Calculated properties

crystal; symmetry; system; functional; remark; result; lab value
Mo₄AuGeC₂; P6̄m2, no. 187; -1.6% uniaxial strain along [11-20]; PET-OMAD-S (machine-learned potential); -; volume per atom 13.2 Å3/atom; -
Fe₈Co₃Pt₂Ni₃; Amm2, no. 38; -0.8% biaxial strain in the (100) plane; r²SCAN; -; "near-Fermi-level density of states (DOS, window half-width ≈ 0.4 eV) 0.725 states/eV per atom; degree of spin polarisation around EF -62.87 %; largest local magnetic moment (spin contribution) 3.011 μ_B"; -
In₆PBi₂Sb₃; Cm, no. 8; -; r²SCAN; -; "unit-cell edge length a 23.95 Å; cell parameter along the b axis 4.608 Å; unit-cell edge length c 7.965 Å; volumetric mass density 6.020 g/cc; mean NN distance 2.761 Å; ∠(a, c) of the conventional cell 109.3 degrees"; -
Sn₂ZrPbO₆; P4mm, no. 99; at 2.5 GPa; HSE; doubtful; hole effective mass mh* harmonically averaged over directions 0.709 m_0; -
delta-AuSn; P6₃/mmc, no. 194; -0.75% uniaxial strain along [0001]; GGA-PBEsol; -; "near-Fermi-level density of states (DOS, window half-width ≈ 0.2 eV) 0.328 states/eV per atom; Fermi-surface average of vF 11.54 10⁵ m/s; strain-induced change in total energy 0.549 meV atom⁻¹; applied uniaxial stress (σ > 0 for tension) -1.091 GPa"; -
Zr2TiCo2Si3; Cmc21; -; optPBE-vdW; doubtful: it includes the strain energy of another functional's geometry; formation energy per atom -0.77 eV/atom; -
CsY₅S₈; C2/m, no. 12; -2.4% biaxial strain in the (001) plane; DFT-LDA; -; computed E_gap 1.86 eV; -
Zr₂N₂Te; P3̄m1, no. 164; -; DFT-LDA; doubtful: it includes the strain energy of another functional's geometry; formation energy per atom -1.71 eV/atom; -
Ru₂Al₃Ga; C2, no. 5; -; r²SCAN; -; volume per atom 13.8 Å3/atom; -
CrBrI₂; Cmcm, no. 63; -; HSE; not the ground state; computed E_gap 1.56 eV; -
GeSiC; P3̄m1, no. 164; -3.6% biaxial strain in the (0001) plane; rev-vdW-DF2; -; "near-Fermi-level density of states (DOS, window half-width ≈ 0.2 eV) 0.169 states/eV per atom; strain-induced change in total energy 43.58 meV atom⁻¹; average of the two in-plane principal stresses (tension taken as positive) -13.79 GPa"; -
MgSnSSe; P2/m, no. 10; at 9 GPa; r²SCAN; -; volume per atom 20.3 Å3/atom; -
FeCo₄In₅; P4/mmm, no. 123; -0.8% uniaxial strain along [110]; GGA-PBEsol; -; average strain perpendicular to the loading direction 0.274 %; -
Ba₃HfMn₂O₉; P3̄m1, no. 164; -; TASK; -; largest local magnetic moment (spin contribution) 3.084 μ_B; -
Cs₂CdZnF₆; P4/mmm, no. 123; P4/mmm order with 67% unlike pairs; MACE-MPA-0 (machine-learned potential); -; energy per atom referenced to the Fm3̄m atomic arrangement 5.843 meV atom⁻¹; -
Ru4Ir3RhCo2; C2; -; GGA-PBEsol; -; formation energy per atom 0.04 eV/atom; -
RhNiAl2; Fm-3m; -; MACE-MPA-0 (machine-learned potential); -; bulk elastic modulus 181 GPa; -
La₄IrO₇; C2/m, no. 12; -; vdW-DF-cx; -; computed E_gap 0.00 eV; -
InSbTe₂; R3m, no. 160; -; optB88-vdW; -; near-Fermi-level density of states (DOS, window half-width ≈ 0.2 eV) 0.062 states/eV per atom; -
AlSiO₃; P3̄1m, no. 162; +1.5% biaxial strain in the (0001) plane, other dimensions held; vdW-DF2; -; computed E_gap 4.78 eV; -
V₂Au₃Zn; P4/mmm, no. 123; -; r²SCAN; "not the ground state; doubtful"; volume per atom 15.4 Å3/atom; -
Ga2AlAs2Sb; P3m1; -; r²SCAN; -; formation energy per atom -0.37 eV/atom; -
Cs₂NaNbOF₅; I4mm, no. 107; +1% uniaxial strain along [110], other dimensions held; GGA-PBEsol; -; computed E_gap 0.00 eV; -
Mn₅Hg; Cmmm, no. 65; -; MACE-MPA-0 (machine-learned potential); without LO-TO splitting; top zone-centre optical mode 236 cm^-1; -
MnCo₂Ge; Fm3̄m, no. 225; -; DFT-LDA; -; total magnetic moment per atom 1.25 μ_B/atom; saturation moment per atom 1.232 μB
Pb₂CdS₃; Amm2, no. 38; -; GGA-PBEsol; -; hole effective mass mh* harmonically averaged over directions 0.209 m_0; -
AlGa₂; I4/mmm, no. 139; -; r2SCAN+SOC; -; formation energy per atom 0.11 eV/atom; -
Ba₂TiSnO₆; Fm3̄m, no. 225; -; GGA-PBEsol; -; volume per atom 13.3 Å3/atom; -
BaMnO₂; P3₁21, no. 152; -; HSE; -; formation energy per atom -2.32 eV/atom; -
Zr₃Pt₂NiGe₃; P3m1, no. 156; -; HSE; -; "computed Eg (direct) 1.818 eV; hole effective mass mh* harmonically averaged over directions 0.425 m_0"; -
CoIn₂; Fddd, no. 70; at 5 GPa; r2SCAN+rVV10; -; computed E_gap 0.00 eV; -
rocksalt RbF; -; -1% uniaxial strain along [001]; GW (G0W0@PBE); -; computed Eg (direct) 9.193 eV; unstrained RbF (NaCl structure, Fm-3m): band gap 10.3 eV